spinel Fe2VO4: theory against experiment

### Net moment
| source | value | notes |
|---|---|---|
| r2SCAN meta-GGA | 1 μB/atom | calculated |
| expt. | 0.109 μB | saturation moment per atom, spinel, 4.2 K |
| expt. | 0.103 μB | saturation moment per atom, spinel |
| expt. | 0.1043 μB | saturation moment per atom, cubic inverse spinel, powder, 77 K, magnetometry |